Computed values

[SevenNet-0 (machine-learned potential)] PbTiO3 (lead(II) titanate) (No. 12): average volume per atom = 14.3 Å3/atom; vs measured: PbTiO3 (P4mm): volume = 12.66 Å³/atom (90 K, diffraction)
[r2SCAN+SOC] Ta2W2MoRu5 (No. 10), V_Ta× center, 30-atom cell: DOS within ~0.4 eV of E_F = 0.486 states/eV per atom
[TASK] Hf3Zr2S5Se5 (No. 8): calculated energy band gap = 1.36 eV
[r2SCAN] Mg2Sn2GeO8 (No. 5): electron effective mass m* = 0.32 m_0
[r2SCAN] Y3Pd2In3 (No. 157), Y_In× center, 24-atom cell: DOS within ~0.4 eV of E_F = 0.550 states/eV per atom
[r2SCAN+SOC] Ti5V3Al2N6 (P3m1), Hf substituting for Ti (site 3 of 5), 20% Hf: DOS within ~0.4 eV of E_F = 0.505 states/eV per atom
[MS2] NbWMo2Si8 (No. 139), Si_Mo× center, 24-atom cell: DOS within ~0.4 eV of E_F = 0.270 states/eV per atom
[vdW-DF-cx] 6R-tantalum(IV) selenide, Au_Ta center (site 1 of 2), 1 in 8 (remark: doubtful: it includes the strain energy of another functional's geometry): energy of substitution = 3.23 eV
[SevenNet-0 (machine-learned potential)] Ca2FeN2 (No. 12) (remark: not the ground state): average volume per atom = 15.5 Å3/atom
[r2SCAN+rVV10] NbTi2TeSe5 (No. 8): calculated energy band gap = 0.00 eV
[r2SCAN] Ir2In3 (No. 164), (0001) face, 11.0 Å film: DOS within ~0.2 eV of E_F = 0.528 states/eV per atom
[PBEsol] CdAs2 (cadmium diarsenide) (No. 98), Au_As center, 1 in 16: energy of substitution = 1.22 eV
[TASK] ilmenite-type nickel titanium trioxide, Te_Ti center, 1 in 8 (remark: not the ground state): net magnetic moment of the simulation cell (spin only) = 16 μB, maximum site-projected spin moment = 1.681 μB
[r2SCAN] Ti4PtZn, (101) film, about 9 Å thick, with Mn for the outermost Ti (remark: doubtful): DOS within ~0.2 eV of E_F = 0.683 states/eV per atom, spin polarization around the Fermi energy = 9.38 %, maximum site-projected spin moment = 4.166 μB
[HSE06+D3] Al2S2ClBr (Cm), neutral S vacancy (site 2 of 2), 36-atom cell: mean radial shift ⟨Δr⟩ of the defect's first neighbours (negative if inward) = -0.099 Å, largest atomic shift in the host crystal = 0.511 Å
[HSE06] CaInVF6 (P312), neutral Ca interstitial, 27-atom cell: calculated electronic gap between occupied and empty levels = 0.525 eV, net magnetic moment of the simulation cell (spin only) = 8 μB, maximum site-projected spin moment = 2.373 μB
[PBEsol] Sr4Nb3O10 (No. 139), V_Nb× center (site 1 of 2), 34-atom cell, from the pure elements: formation enthalpy = 2.80 eV
[optB88-vdW] TiSnSSe3 (No. 8) (remark: doubtful): DOS within ~0.4 eV of E_F = 0.326 states/eV per atom
[PBEsol] MgVO3 (Cmcm): Debye temperature from elastic wave velocities = 477.9 K
[PBEsol] LaTaN2O (No. 11), (010) face, 5.8 Å film: E_vac − E_CBM = 2.00 eV
[LAK] GaSiO3 (No. 162), (11-20) face, 9.4 Å film (remark: doubtful: it includes the strain energy of another functional's geometry): surface energy σ = 1.24 J/m²
[HSE03] RhFeNi2O6 (No. 146): calculated maximum bandgap in the neighbourhood of the Fermi energy = 1.057 eV, calculated electronic gap between occupied and empty levels = 0.294 eV, maximum site-projected spin moment = 4.075 μB
[LDA] NaC (disodium acetylide) (No. 71), (010) face, 8.1 Å film: VBM depth below vacuum = 5.25 eV
[HSE06] Sr2SbSnAs (No. 2), V_Sn× center, 30-atom cell: calculated maximum bandgap in the neighbourhood of the Fermi energy = 0.648 eV, calculated electronic gap between occupied and empty levels = 0.648 eV
[HSE06] AgCuCdGeSe4 (No. 82): calculated maximum bandgap in the neighbourhood of the Fermi energy = 0.839 eV, calculated electronic gap between occupied and empty levels = 0.839 eV
[revTPSS] Sr3MoO6 (R-3), neutral Sr interstitial, 40-atom cell: calculated maximum bandgap in the neighbourhood of the Fermi energy = 2.373 eV, calculated electronic gap between occupied and empty levels = 0.214 eV
[r2SCAN] MgHf2Ni2 (No. 127), (100) face, 3.6 Å film: DOS within ~0.2 eV of E_F = 0.815 states/eV per atom
[PBEsol] Nb4N5 (No. 87), (110) face, 4.8 Å film: surface energy σ = 2.45 J/m²
[r2SCAN+D3(BJ)] SnHgSe2 (No. 160), Sn_Hg× center, 28-atom cell: mean radial shift ⟨Δr⟩ of the defect's first neighbours (negative if inward) = 0.308 Å, largest atomic shift in the host crystal = 2.381 Å
[LDA] CuGeO3 (copper metagermanate) (No. 12) (remark: not the ground state; doubtful: it includes the strain energy of another functional's geometry): formation enthalpy = -1.40 eV per atom
[HSE06] CaV2O6 (calcium metavanadate) (No. 15), (001) face, 11.1 Å film: surface energy σ = 0.57 J/m²
[MACE-MPA-0 (machine-learned potential)] TiS2 (titanium disulphide) (No. 141), Mo_Ti center, 1 in 8: energy of substitution = 2.25 eV